First-principles data

Sc2AlGaO6 [Cm], (010)-plane biaxial strain: -2.4% by GGA-PBE -> volume 10.9 Å³/atom
BaNi2Sb2O8 [R3] by TPSS -> calculated band gap 0.48 eV
Ga3AsSb2 [Imm2], -1.6% uniaxial strain along [100] by GGA-PBE (remark: without LO-TO splitting) -> highest zone-center phonon frequency 240 cm-1
ordered InP0.4As0.6 [Imm2] by HSEsol -> calculated smallest direct gap 0.622 eV; vs expt.: InP0.4As0.6 (alloy, F-43m): band gap 0.79 eV (film, 77 K, photoluminescence)
WSeS [P-3m1], uniaxial strain ∥ [1-100]: +2.4%, transverse dimensions constant by PBE+D3(BJ) -> mean electron effective mass 0.42 m_e
AgInCr4Se8 [F-43m], (111)-plane biaxial strain: -2.25% by GGA-PBEsol -> net magnetic moment 0.85 μB/atom
Cs2RbBiF6 [Fm-3m] by r²SCAN -> volume 23.6 Å³/atom; vs expt.: volume 22.96 Å³/atom (diffraction)
InGaO3 [R3c], (0001)-plane biaxial strain: +0.8% by GGA-PBEsol -> lowest optical phonon at the zone centre (negative if imaginary) 131.6 cm⁻¹
ZnBi [Pbca] by GGA-PBEsol -> volume 26.3 Å³/atom; vs expt.: ZnBi (P63mc): volume 33.44 Å³/atom (diffraction)
antiperovskite CdCNi3 by GGA-PBE -> lowest optical phonon at the zone centre (negative if imaginary) 125.0 cm⁻¹
ordered Mo0.5W0.5S2 [P-6m2], (0001)-plane biaxial strain: +0.8% by GLLB-SC -> calculated band gap 1.18 eV; vs expt.: unstrained Mo0.5W0.5S2 (alloy, P63/mmc): band gap 1.4 eV (photoluminescence at ambient conditions)
Zn5Sn [R32], at the lattice parameters of Au5Sn by WC -> density of states within about 0.2 eV of the Fermi level 0.383 states/eV per atom
BaFe8Cd3 [I4_1/amd] by GGA-PBE -> net magnetic moment 1.68 μB/atom
PbGe3S2Se2 [Imm2] by optB88-vdW -> mean electron effective mass 0.84 m_e
zinc-blende Si0.5Ge0.5, -2% axial strain in the [111] direction by optB86b-vdW (remark: doubtful: the k-points may have missed a band edge, or a crossing of bands) -> mean electron effective mass 0.28 m_e
TaP [P-6m2], (0001)-plane biaxial strain: -1.2% by GGA-PBE -> volume 15.7 Å³/atom